{"compound": "hexagonal antiperovskite Ba3BiN", "method": "HSE", "calculated bandgap energy [eV]": 1.41}
{"compound": "Co1 Pt3", "space_group": "No. 166", "method": "r²SCAN", "magnetic moment per atom [μ_B/atom]": 0.75, "expt.": "Co0.25Pt0.75 (Pm-3m): saturation moment per atom = 0.7 μB"}
{"compound": "Cr1 Cs2 I6 Tl1", "space_group": "No. 225", "method": "r2SCAN+U+rVV10 shifted to the HSE06 gap", "refractive index in the long-wavelength limit": 2.36, "high-frequency dielectric constant": 5.59, "refractive index at a wavelength of 589 nm": 2.70, "direct absorption onset at α = 1 μm⁻¹ [eV]": 1.90, "calculated E_onset − E_g [eV]": 0.02, "direct absorption onset at α = 10 μm⁻¹ [eV]": 1.96}
{"compound": "La2 S1 Sb2 Te1", "space_group": "No. 99", "method": "r2SCAN+rVV10", "avg. Bader vol. (La) [Å3]": 22.1, "avg. Bader vol. (Sb) [Å3]": 30.7, "avg. Bader vol. (Te) [Å3]": 36.6, "avg. Bader vol. (S) [Å3]": 31.0}